At the LDA level, BeTe [F-43m] shows an atomic volume of 21 A^3/atom.

At the PET-OMAD-S (machine-learned potential) level, ordered Na0.25Li0.75Cl [Pm-3m, cubic] shows an atomic volume of 18 A^3/atom.

At the PET-OMAD-S (machine-learned potential) level, ordered K2Te0.75Se0.25 [Pm-3m, cubic] shows an atomic volume of 42 A^3/atom.

At the PET-MAD-S 1.6 (machine-learned potential) level, Ga2PN [P-4m2, tetragonal] shows an atomic volume of 15 A^3/atom.

According to PBEsol, 2H-SiC [P6_3mc, hexagonal] (+1% biaxial strain in the (10-10) plane) has an atomic volume of 11 A^3/atom. When unstrained SiC (P63mc) is measured, the volume is 10.34 Å³/atom (diffraction).

According to PBEsol, TiAlRu2 [P4/mmm] has an atomic volume of 14 A^3/atom.

According to r2SCAN+D3(BJ), MgGeN2 [P3m1, trigonal] has an atomic volume of 12 A^3/atom.

According to TPSS, rocksalt CaTe has an atomic volume of 33 A^3/atom. Experimentally, it has a volume of 31.93 Å³/atom (diffraction).

According to WC, ZnHgS2 [P-4m2] has an atomic volume of 23 A^3/atom.

At the LDA level, the Ru-Os-Al compound RuOsAl4 [Cmmm, orthorhombic] shows an atomic volume of 13 A^3/atom.

According to PET-OMAD-S (machine-learned potential), ordered CaTe0.5S0.5 [P4/mmm, tetragonal] has an atomic volume of 27 A^3/atom.

At the PET-OMAD-S (machine-learned potential) level, Al4PAs3 [I-42m] shows an atomic volume of 22 A^3/atom.

According to r²SCAN, NbVB (niobium vanadium boride) [P3m1, trigonal] has an atomic volume of 13 A^3/atom.

At the PET-OMAD-S (machine-learned potential) level, the Ag-Al compound AgAl [R-3m, rhombohedral] shows an atomic volume of 16 A^3/atom. Measurements on it find a volume of 17.18 Å³/atom (diffraction).

At the r²SCAN level, Nb [Im-3m] shows an atomic volume of 18 A^3/atom. When it is measured, the volume is 17.98 Å³/atom (diffraction).

According to r²SCAN, rock-salt ZrN [Fm-3m] has an atomic volume of 12 A^3/atom. Experimentally, it has a volume of 11.99 Å³/atom (diffraction).

At the LDA level, HfRh3 [Pm-3m] shows an atomic volume of 14 A^3/atom. Experiment gives it a volume of 14.96 Å³/atom (diffraction).

According to PBEsol, B3As2Sb [P3m1] has an atomic volume of 15 A^3/atom.

At the PBEsol level, ordered Mg0.5Zn0.5Se [R-3m, rhombohedral] (+2% biaxial strain in the (0001) plane) shows an atomic volume of 20 A^3/atom.

According to PBEsol, InGaBN3 [Imm2, orthorhombic] has an atomic volume of 10 A^3/atom.

At the PBEsol level, the Ta-W-Ir compound Ta2WIr [P4/mmm, tetragonal] shows an atomic volume of 16 A^3/atom.

According to GFN1-xTB (tight binding), wurtzite GeC [P63mc] (+2% biaxial strain in the (0001) plane) has an atomic volume of 13 A^3/atom.

At the PBEsol level, rutile MgF2 [P4_2/mnm, tetragonal] (at 4 GPa) shows an atomic volume of 11 A^3/atom. Measurements on MgF2 (P42/mnm) at ambient pressure find a volume of 10.88 Å³/atom (diffraction).

At the r²SCAN level, GaAs (gallium arsenide) (+1.2% uniaxial strain along [110]) shows an atomic volume of 23 A^3/atom. Experiment gives unstrained GaAs (F-43m) a volume of 22.59 Å³/atom (diffraction).